Computed values

RbNaSnTe$_5$ (I4/mcm, no. 140); HSE06 hybrid DFT; calculated band gap E$_g$ 0.92 eV
Ba$_4$GaTaO$_8$ (Cmmm, no. 65); HSE06 hybrid DFT; calculated band gap E$_g$ 4.87 eV
Sr2MgWO6 (I4/m); DD-RSH-CAM with spin-orbit coupling; calculated band gap E$_g$ 5.74 eV [experiment: optical gap 3.6 eV (onset of absorption, approximate)]
Ag$_4$Mn$_3$O$_8$ (R32, no. 155); r2SCAN+U; calculated band gap E$_g$ 1.03 eV
Cs$_2$(O$_2$)Br (C2/m, no. 12); rev-vdW-DF2; calculated band gap E$_g$ 0.15 eV
GeSi2O6 (C2/c); HSE06 hybrid DFT; calculated band gap E$_g$ 6.63 eV
Mg2Ge3O8 (C2/m); HSE06 hybrid DFT; calculated band gap E$_g$ 5.35 eV
CdIn2Se4 (I-42m); HSE06 hybrid DFT; calculated band gap E$_g$ 1.66 eV [experiment: CdIn2Se4 (α, P-42m): band gap 1.61 eV (83 K, indirect, photoconductivity)]
YZnPO (R-3m); r2SCAN meta-GGA; calculated band gap E$_g$ 1.58 eV
Cd3Te2Se (Imm2); HSE06 hybrid DFT; calculated band gap E$_g$ 1.41 eV
weberite-type Sm$_3$TaO$_7$ (C222$_1$, no. 20); HSE06 hybrid DFT (remark: 4f levels left out); calculated band gap E$_g$ 5.12 eV
SrB4O7 (Pmn21); HSE06 hybrid DFT; calculated band gap E$_g$ 9.30 eV [experiment: optical gap 10.33 eV (orthorhombic Pmn21, optical absorption edge)]
CsErSiS4 (P212121); HSEsol (remark: 4f levels left out); calculated band gap E$_g$ 3.90 eV
HoCoGe3 (Cmmm); r2SCAN meta-GGA (remark: 4f levels left out); calculated band gap E$_g$ 0.00 eV
AgZnInSe3 (Cm); HSE06 hybrid DFT; calculated band gap E$_g$ 0.92 eV
CaSe (F-43m); HSE06 hybrid DFT; calculated band gap E$_g$ 4.13 eV [experiment: CaSe (NaCl type, Fm-3m): band gap 3.85 eV (single crystal, 2 K, indirect, X conduction band to Gamma valence band)]